First-principles data

Task: estimate the r2SCAN+rVV10 result for Be1 Ge2 P2 (P2).
Answer: calculated direct band gap 0.33 eV

Task: estimate the r2SCAN result for Au4 O4 Zr1 (C2/c).
Answer: calculated direct band gap 1.38 eV

Q: What does HSE06 give for Ba3 O7 Tc2 (I4/mmm)?
A: The calculated direct band gap is 2.87 eV.

Q: What does HSE06+D3 give for Ag1 O5 P1 Ru1 (Pnna)?
A: The calculated direct band gap is 1.90 eV and the crystallographic density Dx is 5.27 g/cc.

Task: estimate the HSE06 result for Ge2 K1 Li1 Na2 Si2 (Pnma).
Answer: calculated direct band gap 1.50 eV and calculated band gap including spin-orbit coupling 1.50 eV

Task: estimate the r2SCAN result for CaPbO3 (Pnma).
Answer: calculated direct band gap 1.22 eV

Q: What does HSE06 give for Ca5ZnO6 (C2/m)?
A: The calculated direct band gap is 5.15 eV.

Q: What does HSE06 give for Cd1 Fe2 Te4 (I-4)?
A: The calculated direct band gap is 1.51 eV and the calculated band gap including spin-orbit coupling is 1.24 eV.

Q: What does HSE06 give for Mg1 Te2 Zn1 (I-42d)?
A: The calculated direct band gap is 2.70 eV, the calculated band gap including spin-orbit coupling is 2.41 eV, the crystallographic density Dx is 4.57 g/cc and the decomposition energy ΔEd (compound minus competing phases) is 12 meV per atom.

Q: What does HSE06 give for Mo2 O8 Zr1 (C2/m)?
A: The calculated direct band gap is 4.43 eV.

Task: estimate the r2SCAN+rVV10 result for C1 Cu3 La1 O5 (P-1).
Answer: calculated direct band gap 0.57 eV

Task: estimate the r2SCAN+U result for FeO (C2/c).
Answer: calculated direct band gap 1.80 eV

Q: What does r2SCAN+rVV10 give for Mg3 Ru1 Sn1 (R-3m)?
A: The calculated direct band gap is 0.30 eV.

Task: estimate the r2SCAN+rVV10 result for F3 Y1 (P6_3/m) (non-spin-polarized).
Answer: calculated direct band gap 9.13 eV

Q: What does HSE06 give for B1 H3 Mg3 O6 (P-6m2)?
A: The calculated direct band gap is 4.58 eV.

Q: What does HSE06 give for Li24 Mn1 O15 (P-1)?
A: The calculated direct band gap is 3.20 eV, the crystallographic density Dx is 2.29 g/cc and the decomposition energy ΔEd (compound minus competing phases) is 98 meV per atom.

Q: What does r2SCAN+U+rVV10 give for CoB2O3F(NO3) (R3)?
A: The calculated direct band gap is 3.14 eV.

Q: What does r2SCAN+rVV10 give for Ga2 In1 La1 O6 (Ibca)?
A: The calculated direct band gap is 3.03 eV.

Q: What does r2SCAN give for Ga1 N4 Sc3 (Cmmm)?
A: The calculated direct band gap is 0.90 eV.

Q: What does HSE06 give for As1 Fe1 Te1 (P2_12_12)?
A: The calculated direct band gap is 1.54 eV.

Task: estimate the r2SCAN result for AgTaS3 (Cc).
Answer: calculated direct band gap 1.33 eV

Experiment gives Fe2O3 (corundum, R-3c) a smallest direct gap of 2.58 eV (photoelectrochemical spectral response).
Q: What does r2SCAN+U+rVV10 give for Fe2O3 (C2/m)?
A: The calculated direct band gap is 2.46 eV.

Experimentally, SrCuO2 (Cmcm) has an optical gap of 1.42 eV (roughly, for light polarised along the Cu–O chains, at 300 K, by optical absorption and photoreflectance, on a single crystal).
Q: What does r2SCAN give for orthorhombic SrCuO2?
A: The calculated direct band gap is 1.14 eV.

Task: estimate the HSE06 result for Ag1 Cu1 Fe2 Se4 (I-4).
Answer: calculated direct band gap 1.51 eV, calculated band gap including spin-orbit coupling 1.42 eV, crystallographic density Dx 5.37 g/cc and decomposition energy ΔEd (compound minus competing phases) 22 meV per atom

Task: estimate the r2SCAN+rVV10 result for Hg1 S2 (P-42_1m).
Answer: calculated direct band gap 1.35 eV

Q: What does HSEsol give for CsPaTe3 (P63/mmc) (no spin)?
A: The calculated direct band gap is 0.22 eV and the crystallographic density Dx is 5.95 g/cc.

Q: What does HSE06 give for Cu4 Li22 O13 (I4/m)?
A: The calculated direct band gap is 4.34 eV.

Q: What does HSE06 give for Br1 Ni1 O7 Pb2 Si2 (P4bm)?
A: The calculated direct band gap is 1.85 eV, the crystallographic density Dx is 6.31 g/cc and the decomposition energy ΔEd (compound minus competing phases) is 114 meV per atom.

Measurements on AlN (P63mc) find a band gap of 6.2 eV (wurtzite, 300 K, direct).
Task: estimate the HSE06 result for wurtzite AlN (P63mc).
Answer: calculated direct band gap 5.60 eV

Experimentally, Ca3N2 (α, anti-bixbyite, Ia-3) has a band gap of 1.55 eV.
Task: estimate the HSE06 result for beta-Ca3N2.
Answer: calculated direct band gap 1.83 eV

Q: What does r2SCAN give for Be4 Mg1 N4 Zn1 (P-3m1)?
A: The calculated direct band gap is 4.68 eV.

In the lab, Bi2O3 (β, tetragonal, P-421c) shows a band gap of 2.58 eV.
Task: estimate the HSE06 result for HP-Bi2O3 (P31c).
Answer: calculated direct band gap 2.46 eV